Na2In2GeS6 (Cc) / r2SCAN0 / lattice constant a: 12.124 Å / lattice parameter b: 7.906 Å / c: 12.351 Å / β angle: 108.62 °; vs expt.: a = 12.165, b = 7.821, c = 12.236 Å (single crystal, 293 K, single-crystal X-ray diffraction, on the paper's own axes)